Compound; Symmetry; Case; Theory; Remark; Result; measured
Hg3Cd3Se2Te4; P1, no. 1; neutral hydrogen interstitial, 24-atom cell; WC; -; "calculated widest gap in the density of states around EF 0.242 eV; calculated gap between the highest occupied and lowest unoccupied levels 0.000 eV"; -
zircon-type HfSiO4; -; iridium substitutional on hafnium, 1 in 8; DD-r2SCANH; -; "calculated widest gap in the density of states around EF 3.434 eV; calculated gap between the highest occupied and lowest unoccupied levels 3.434 eV; net magnetic moment of the simulation cell (spin only) 1 μB; maximum atom-resolved spin moment 0.613 μB"; undoped HfSiO4 (amorphous): band gap = 6.0 eV
Tl2Pb2Se3; P-1; -; optB88-vdW; -; "calculated widest gap in the density of states around EF 0.304 eV; calculated gap between the highest occupied and lowest unoccupied levels 0.304 eV"; -
RhNaK2F6; Fm-3m, no. 225; iridium substitutional on rhodium, 1 in 4; RS-DDH; -; "calculated widest gap in the density of states around EF 6.420 eV; calculated gap between the highest occupied and lowest unoccupied levels 6.420 eV"; -
wurtz-stannite ZnCu2SiS4; -; -; LDA; -; "calculated widest gap in the density of states around EF 1.246 eV; calculated gap between the highest occupied and lowest unoccupied levels 1.246 eV"; band gap = 3.04 eV (orthorhombic, wurtzite-derived)
ZrSrTeO6; P312, no. 149; tantalum substitutional on zirconium, 1 in 6; r²SCAN; doubtful: the moment doesn't fit the electron count, so bands are partly filled on this k-mesh; "calculated widest gap in the density of states around EF 3.036 eV; calculated gap between the highest occupied and lowest unoccupied levels 0.000 eV"; -
Hg2Cd2Se3Te; P1, no. 1; neutral selenium vacancy (site 3 of 3), 32-atom cell; HSE; -; "calculated widest gap in the density of states around EF 1.273 eV; calculated gap between the highest occupied and lowest unoccupied levels 1.273 eV"; -
Pb5CdSe3Te3; P3m1; Sb substituting for Te (site 3 of 3), 1 in 12; LDA; -; "calculated widest gap in the density of states around EF 0.413 eV; calculated gap between the highest occupied and lowest unoccupied levels 0.000 eV"; -
CsCl2; I4/mmm, no. 139; potassium substitutional on cesium, 1 in 10; B1WC; -; "calculated widest gap in the density of states around EF 4.116 eV; calculated gap between the highest occupied and lowest unoccupied levels 4.116 eV"; -
wolframite WNiO4; -; hydrogen substitutional on oxygen (next to 1 Ni and 2 W), 6.25% H; r2SCANh; not the ground state; "calculated widest gap in the density of states around EF 1.995 eV; calculated gap between the highest occupied and lowest unoccupied levels 0.875 eV; net magnetic moment of the simulation cell (spin only) 7 μB; maximum atom-resolved spin moment 1.726 μB"; WNiO4 (P2/c): optical gap = 3.0 eV (from a Tauc plot that assumes an indirect gap, at room temperature, by optical absorption, on a platelet of compacted powder)
wolframite-type WMgO4; -; rhenium substitutional on tungsten, 1 in 4; DD-r2SCANH; doubtful; calculated widest gap in the density of states around EF 2.831 eV; undoped WMgO4 (wolframite, P2/c): band gap = 4.06 eV (direct, optical absorption)
Ag4Cu4Ti2SeS7; C2; close pair; HSE; -; "calculated widest gap in the density of states around EF 2.471 eV; calculated gap between the highest occupied and lowest unoccupied levels 2.471 eV; pair binding energy (negative = bound) -0.003 eV"; -
TaBiO4; P-1, no. 2; gallium substitutional on tantalum (site 1 of 2), 1 in 4; HSE; -; "calculated widest gap in the density of states around EF 2.081 eV; calculated gap between the highest occupied and lowest unoccupied levels 1.686 eV"; undoped TaBiO4 (P-1): band gap = 3.06 eV (powder, UV-vis diffuse reflectance)
K3OI; Pm-3m; -; HSE; -; "calculated widest gap in the density of states around EF 2.388 eV; calculated gap between the highest occupied and lowest unoccupied levels 2.388 eV"; -
beta-Y2Si2O7; C2/m; V substituting for Si, 1 in 6; DD-r2SCANH; -; "calculated widest gap in the density of states around EF 5.290 eV; calculated gap between the highest occupied and lowest unoccupied levels 5.290 eV; net magnetic moment of the simulation cell (spin only) 1 μB; maximum atom-resolved spin moment 0.804 μB"; -
HfS2; -; titanium substitutional on hafnium in a sheet, 25% Ti; HSE; -; "calculated widest gap in the density of states around EF 1.653 eV; calculated gap between the highest occupied and lowest unoccupied levels 1.653 eV"; -
SnSc6MgN8; P-42m, no. 111; bismuth substitutional on tin, 1 in 4; r2SCANh; -; "calculated widest gap in the density of states around EF 1.122 eV; calculated gap between the highest occupied and lowest unoccupied levels 0.958 eV; net magnetic moment of the simulation cell (spin only) 1 μB; maximum atom-resolved spin moment 0.180 μB"; -
Zn2SrK2S4; C2/m, no. 12; -; LDA; -; "calculated widest gap in the density of states around EF 1.975 eV; calculated gap between the highest occupied and lowest unoccupied levels 1.975 eV"; -
AlNbO4; P21212; neutral O vacancy (next to 1 Al and 2 Nb), 24-atom cell; DD-RSH-CAM; -; "calculated widest gap in the density of states around EF 2.898 eV; calculated gap between the highest occupied and lowest unoccupied levels 1.648 eV"; -
GaCuCl2I2; P1, no. 1; -; r2SCAN+rVV10; -; "calculated widest gap in the density of states around EF 2.339 eV; calculated gap between the highest occupied and lowest unoccupied levels 2.339 eV"; -
SnRhMnTi; F-43m, no. 216; neutral rhodium-on-manganese antisite defect, 32-atom cell; CAM-B3LYP; -; "calculated widest gap in the density of states around EF 2.409 eV; calculated gap between the highest occupied and lowest unoccupied levels 2.409 eV"; -
Ba2P7I; P21/m, no. 11; selenium substitutional on phosphorus (site 5 of 5), 1 in 28; HSE; -; "calculated widest gap in the density of states around EF 0.919 eV; calculated gap between the highest occupied and lowest unoccupied levels 0.919 eV; net magnetic moment of the simulation cell (spin only) 1 μB; maximum atom-resolved spin moment 0.199 μB"; -
Sn6SiO8; F-43m; Se substituting for Sn, 8.33% Se; DD-r2SCANH; doubtful: the cell's symmetry or starting geometry may have kept it from a lower structure; "calculated widest gap in the density of states around EF 2.445 eV; calculated gap between the highest occupied and lowest unoccupied levels 2.445 eV"; -
Zn5HgTe6; R3, no. 146; lithium substitutional on zinc (site 1 of 3), 1 in 10; r²SCAN; -; "calculated widest gap in the density of states around EF 1.329 eV; calculated gap between the highest occupied and lowest unoccupied levels 0.000 eV"; -
GaSc5N6; Pmmm, no. 47; neutral scandium vacancy (site 2 of 3), 48-atom cell; HSE; doubtful: the moment doesn't fit the electron count, so bands are partly filled on this k-mesh; "calculated widest gap in the density of states around EF 1.511 eV; calculated gap between the highest occupied and lowest unoccupied levels 0.000 eV; net magnetic moment of the simulation cell (spin only) 0.750 μB; maximum atom-resolved spin moment 0.142 μB"; -
Ba2HgPSb; P-1; neutral O interstitial, 30-atom cell; GGA-PBEsol; -; "calculated widest gap in the density of states around EF 0.215 eV; calculated gap between the highest occupied and lowest unoccupied levels 0.215 eV"; -
In4Ga3P2As5; Cm; N substituting for P (site 2 of 2), 1 in 6; PBE0; -; "calculated widest gap in the density of states around EF 0.600 eV; calculated gap between the highest occupied and lowest unoccupied levels 0.600 eV"; -
stishovite (SiO2); -; iridium substitutional on silicon, 1 in 16; SCAN+rVV10; -; "calculated widest gap in the density of states around EF 3.320 eV; calculated gap between the highest occupied and lowest unoccupied levels 0.723 eV"; undoped SiO2 (P42/mnm): optical gap = 8.75 eV (single crystal, 290 K, optical absorption threshold)
scheelite-type MoCaO4; -; iron substitutional on calcium, 1 in 4; DD-RSH-CAM; -; "calculated widest gap in the density of states around EF 5.583 eV; calculated gap between the highest occupied and lowest unoccupied levels 5.583 eV; net magnetic moment of the simulation cell (spin only) 4 μB; maximum atom-resolved spin moment 3.816 μB"; undoped MoCaO4 (tetragonal scheelite, I41/a): band gap = 3.79 eV (powder, UV-vis diffuse reflectance)
Cd4SSe3; Pmm2; As substituting for S, 1 in 4; HSE; -; "calculated widest gap in the density of states around EF 1.249 eV; calculated gap between the highest occupied and lowest unoccupied levels 0.000 eV"; -
wolframite-type NbScO4; -; zinc substitutional on scandium, 1 in 8; RS-DDH; -; "calculated widest gap in the density of states around EF 4.849 eV; calculated gap between the highest occupied and lowest unoccupied levels 0.000 eV; net magnetic moment of the simulation cell (spin only) 1 μB; maximum atom-resolved spin moment 0.094 μB"; undoped NbScO4 (monoclinic wolframite-type, P2/c): band gap = 4.8 eV (powder, UV-vis diffuse reflectance)
B5As3Sb2; C2; Se substituting for Sb, 1 in 6; HSE; -; "calculated widest gap in the density of states around EF 1.509 eV; calculated gap between the highest occupied and lowest unoccupied levels 0.000 eV"; -